Simulation summary

- Ga4NP2As [Pmm2]: HISS calculated largest spacing between adjacent energy levels near the Fermi level 1.351 eV, calculated highest occupied to lowest unoccupied eigenvalue gap 1.351 eV
- Ta3Ti2WRu6 [Imm2]: r²SCAN average nearest-neighbor distance around Ti (CN = 8) 2.680 Å
- intermetallic Ti4TaAl5 (101) surface [P4/mmm, #123], 8.3 Å thick: HSE average DOS within approximately ±0.2 eV of the Fermi level 0.532 states/eV per atom
- intermetallic Ti4Rh3 [R-3, #148], V_{Ti}× center (next to 8 Ti), 28-site supercell: TM average DOS within approximately ±0.4 eV of the Fermi level 1.161 states/eV per atom
- YPd2Cu [Fmmm]: LDA average DOS within approximately ±0.4 eV of the Fermi level 0.304 states/eV per atom
- Ti6Al7 [R-3m], Ge substituting for Al (6-fold site), 1 in 28: MACE-MPA-0 (machine-learned potential) substitutional energy 0.26 eV
- AgBr6Na2Sb [R3, #146], I_{Br} center (site 1 of 2), site fraction 1/24: HSE calculated largest spacing between adjacent energy levels near the Fermi level 2.635 eV, calculated highest occupied to lowest unoccupied eigenvalue gap 2.635 eV
- intermetallic ScHfCoZn [P4mm, #99]: MS-B86bl (remark: doubtful) largest atomic spin magnetic moment 1.205 Bohr magnetons
- delafossite AgAlO2 [R-3m]: HSE calculated largest spacing between adjacent energy levels near the Fermi level 2.879 eV, calculated highest occupied to lowest unoccupied eigenvalue gap 2.879 eV [lab value: band gap 3.2 eV (3-layer polytype, powder, diffuse reflectance)]
- intermetallic WCr (001) surface [Imma, #74], 8.5 Å thick: GGA-PBEsol average DOS within approximately ±0.2 eV of the Fermi level 0.976 states/eV per atom
- AsITe [P2_1/m, #11], free-standing 2D crystal, 2 ML: PBEsol+D3(BJ) calculated band gap 1.04 eV
- double perovskite GeLa2MgO6, Re_{Ge} center, site fraction 1/4: r2SCAN+rVV10 M_tot per cell 3 Bohr magnetons
- intermetallic NbWAl6 (010) surface [C2/m, #12], 7.7 Å thick: r²SCAN work function Φ 4.46 eV
- intermetallic Ti3RuPd4 [P4/mmm, #123], V_{Ti}× center (14-fold site), relative to the pure elements, supercell of 32 atoms: SOGGA (remark: doubtful: it includes the strain energy of another functional's geometry) formation enthalpy 3.93 eV
- CF2Ti2, free-standing 2D crystal: r²SCAN work function Φ 4.63 eV
- lithium niobium oxide (Li3NbO4) [P2/c, #13], Pb_{Li} center (site 2 of 3), site fraction 1/12: TM (remark: doubtful: it includes the strain energy of another functional's geometry) substitutional energy 5.98 eV
- titanium tantalum antimonide (TiTaSb) [I4/mmm, #139], (100) surface, 8.0 Å thick: GGA-PBEsol average DOS within approximately ±0.2 eV of the Fermi level 0.880 states/eV per atom
- hafnium titanium bromide (HfTiBr6) [P-31m, #162]: r²SCAN (remark: doubtful: the run may have ended in a false, metastable or unconverged electronic or spin state) average DOS within approximately ±0.4 eV of the Fermi level 0.414 states/eV per atom, spin polarization P close to the Fermi level 68.28 %, largest atomic spin magnetic moment 0.831 Bohr magnetons
- ZrFeSb [P63mc], (11-20) surface, 6.5 Å film: GGA-PBEsol average DOS within approximately ±0.2 eV of the Fermi level 0.871 states/eV per atom, spin polarization P close to the Fermi level -52.39 %, largest atomic spin magnetic moment 2.154 Bohr magnetons
- Br2CaClK (110) surface [Cmcm, #63], 12.1 Å thick: r2SCAN+D3(BJ)-ATM (remark: doubtful: it includes the strain energy of another functional's geometry) surface energy 0.40 J m-2
- potassium rhodium selenide (KRhSe2) [P-3m1, #164], (10-10) surface, 9.9 Å thick: HISS+SOC ionization potential 4.90 eV
- scandium molybdenum oxide (ScMoO2) [R-3m, #166], (11-20) surface, 10.6 Å thick: PBEsol+DMFT calculated band gap 0.00 eV
- BaNaNbO6Zr [F-43m, #216], O_{i}× center, 30-site supercell: GGA-PBEsol M_tot per cell 2 Bohr magnetons, largest atomic spin magnetic moment 1.116 Bohr magnetons
- GeIn2STe2 [P3m1, #156], V_{In}× center (next to 3 S and 3 Te), 24-site supercell: TASK average DOS within approximately ±0.4 eV of the Fermi level 0.184 states/eV per atom